Computed values

We ran HSEsol on NaCl-type ScS (under uniaxial strain of +3.6% in the [110] direction) and found that its computed band gap is 0.00 eV. Experimentally, unstrained ScS (Fm-3m) has a band gap of 0 eV (a metal, no gap).
We ran r2SCAN+rVV10+SOC on IrAgCuGa in F-43m and found that its computed band gap is 0.00 eV.
When MgAg2SiSSe3 in Cm is calculated with DFT-HSE06, the computed band gap is 1.89 eV.
We ran PBEsol0 on SnF4 in I-43m (pressurized to 6 GPa) and found that its computed band gap is 4.38 eV.
We ran DFT-HSE06 on Nb6PtGa in Pm-3 and found that its computed band gap is 0.00 eV.
When Sb2Se2BrCl in Cm is calculated with r2SCAN+D3(BJ), the computed band gap is 1.11 eV.
When epsilon-InSe (+1.5% [11-20] uniaxial strain, lateral dimensions fixed) is calculated with HSE06+D3, the computed band gap is 1.10 eV. When unstrained InSe (P-6m2) is measured, the band gap is 1.31 eV (4 K, near-band-edge photoluminescence peak).
We ran DFT-HSE06 on PdAl in Pmmn (remark: doubtful: it relaxed to a cell whose proportions differ from the given one's by over 8%) and found that its computed band gap is 0.00 eV.
We ran DFT-HSE06 on Ca2AuP in R3m and found that its computed band gap is 0.76 eV.
When BeCdO2 in I-42d (+2% [100] uniaxial strain, lateral dimensions fixed) is calculated with GLLB-SC, the computed band gap is 2.97 eV.
We ran B3LYP on Al6As5Sb in C222 and found that its computed band gap is 2.37 eV.
When NaLuTe2 in R-3m is calculated with DFT-HSE06, the computed band gap is 1.95 eV.